Calculated properties

* O'3-NaNiO$_{2}$, -3.6% equibiaxial strain in (001), other strain components zero: PBEsol density of states within about 0.2 eV of the Fermi energy 0.249 states/eV per atom, mean carrier speed at the Fermi energy 1.425 10⁵ m/s, spin polarization near E$_{F}$ 91.87 %, maximum site-projected spin moment 0.695 μB, E$_{strain}$ 30.39 meV/atom, half-trace of the in-plane stress tensor (compression negative) -14.59 GPa [experimental value: unstrained NaNiO2 (monoclinic Jahn-Teller distorted layered structure, C2/m): ordered moment = 1 μB (powder, for Ni, neutron diffraction)]
* cubic mercury oxide Hg$_{2}$O (#224), external pressure of 2 GPa: rev-vdW-DF2 (remark: doubtful) density of states within about 0.2 eV of the Fermi energy 0.233 states/eV per atom